[DFT-r2SCAN] La4LuSc3O12 (P-1), uniaxial strain ∥ [001]: +2%: cell volume per atom = 13.8 Å³/atom
[PET-OMat-S (machine-learned potential)] AgSbS2 (R3m): cell volume per atom = 24.2 Å³/atom; vs lab value: AgSbS2 (C2/c): volume 23.17 Å³/atom (diffraction)
[DFT-PBEsol] O3-NaCoO2 (R-3m), uniaxial strain ∥ [1-100]: +1.6%: cell volume per atom = 9.3 Å³/atom
[DFT-PBEsol] Ba2FeNbO6 (P4/mmm), spins ferromagnetic: cell volume per atom = 13.1 Å³/atom